Na2MnF6 in P-31m
functional: MGGAC
remark: doubtful
mean electron effective mass: 4.21 electron masses

ordered LuAs₀.₁₂₅P₀.₃₇₅Sb₀.₅ in I4/mmm, #139
functional: PBEsol
density of states within about 0.4 eV of the Fermi level: 0.138 states/eV per atom

SnNi2AuIn2 in Cmmm
functional: PET-OMat-S (machine-learned potential)
bulk modulus: 93 GPa

AsS$_{2}$ in C2/m, monoclinic
functional: HSE12s
calculated band gap: 1.4 eV

NSc$_{2}$Te in P4/mmm, tetragonal
functional: r²SCAN
calculated band gap: 0.0 eV

SrNbF6 in Fm-3m, -3.6% uniaxial strain along [110], other dimensions held
functional: r²SCAN
calculated band gap: 0.0 eV

Mn2IrZn2PtAl2 in P-4m2
functional: PBEsol
formation energy: -0.3 eV per atom

NbSnTi$_{2}$ in P4$_{2}$/mmc, tetragonal, using the Ti$_{2}$VSn cell parameters
functional: HSE06
density of states within about 0.4 eV of the Fermi level: 1.105 states/eV per atom

Au$_{2}$La$_{3}$Pb$_{4}$ in C2/m, monoclinic
functional: PBEsol
density of states within about 0.2 eV of the Fermi level: 0.498 states/eV per atom

C8H6F3NO in P-1
functional: r2SCAN+D3(BJ)-ATM
volume: 10 Å³ per atom
experimental value: volume 10.30 Å³/atom (150 K, diffraction)

GeO$_{4}$Ti in I-4, tetragonal, (001) biaxial strain, ε = +1.5%
functional: HSE06
volume: 22 Å³ per atom

ordered AuMg$_{0.5}$Zn$_{0.5}$ in P4/mmm, tetragonal
functional: PBEsol
density of states within about 0.2 eV of the Fermi level: 0.241 states/eV per atom
mean Fermi velocity: 12.85 10⁵ m/s

Al$_{3}$Fe$_{2}$Pt in P4/mmm, tetragonal
functional: PBEsol
bulk modulus: 197 GPa

Co$_{2}$Cu$_{3}$In$_{5}$ in P3m1, trigonal
functional: PBEsol
volume: 17 Å³ per atom

Mg8SeTe7 in Pmm2, +4.5% uniaxial strain along [010]
functional: PBEsol
calculated smallest direct gap: 2.006 eV

Al$_{4}$CdIn$_{2}$La in P4/mmm, tetragonal
functional: HSE12s
density of states within about 0.2 eV of the Fermi level: 0.315 states/eV per atom

TaOsAgO6 in P312, +1% biaxial strain in the (0001) plane
functional: r²SCAN
volume: 13 Å³ per atom

Cu$_{7}$Fe in Fm-3m, cubic
functional: PBEsol
remark: not the ground state
density: 9.109 g/cm³
mean distance to the nearest neighbour: 2.527 Å
lattice constant a: 7.147 Å
mean distance from the Cu site to its 12 nearest neighbours: 2.527 Å

AlO$_{5}$Ti$_{2}$ in Cmcm, orthorhombic
functional: SG4
density of states within about 0.4 eV of the Fermi level: 0.444 states/eV per atom

Ge2SnSSe2 in C2, C2 order with 56% unlike pairs
functional: r²SCAN
density: 5.174 g/cm³
mean distance to the nearest neighbour: 2.588 Å
lattice constant a: 6.916 Å
lattice constant b: 13.06 Å
lattice constant c: 6.942 Å
β of the conventional cell: 111.7 °

orthorhombic CaO$_{3}$V
functional: PBEsol+DMFT
largest lasting moment of a d shell in the paramagnet: 0.443 μB
largest instantaneous moment of a d shell: 1.575 μB
mass enhancement of the quasiparticles: 1.702

Ti2Sn in P63/mmc, +1.5% uniaxial strain along [11-20]
functional: rMS-RPBEl
density of states within about 0.2 eV of the Fermi level: 0.546 states/eV per atom

BaC$_{4}$O$_{4}$ in I4$_{1}$/amd, tetragonal
functional: PBEsol
formation energy: -1.2 eV per atom

C$_{8}$Nb$_{3}$Si$_{5}$ in P3m1, trigonal, at a pressure of 3 GPa
functional: LAK
calculated band gap: 0.0 eV

Mo3VS8 in Cmcm
functional: optB88-vdW
density of states within about 0.4 eV of the Fermi level: 0.360 states/eV per atom

HfO$_{8}$Si$_{3}$ in C2/m, monoclinic
functional: r²SCAN
volume: 9 Å³ per atom

AsNa$_{3}$S$_{4}$ in I-42m, tetragonal
functional: GW (G0W0@PBEsol)
calculated band gap: 4.2 eV

Co$_{2}$FeTa$_{2}$ in Immm, orthorhombic
functional: r²SCAN
remark: doubtful: it includes the strain energy of another functional's geometry
formation energy: 0.0 eV per atom

spinel CoFe$_{2}$O$_{4}$, at a pressure of 1.5 GPa
functional: r²SCAN
largest spin moment on one atom: 4.130 μB

C$_{8}$H$_{8}$OS$_{2}$ in P-1, triclinic, (001) biaxial strain, ε = +1%
functional: r2SCAN+D3(BJ)-ATM
mean electron effective mass: 5.07 electron masses

MgCuSn2Sb4 in I-4
functional: PET-OMAD-S (machine-learned potential)
lowest optical phonon at the zone centre (negative if imaginary): 22.24 cm⁻¹

CoGeIrSc in F-43m, cubic, at a pressure of 5 GPa
functional: PET-OMat-S (machine-learned potential)
volume: 14 Å³ per atom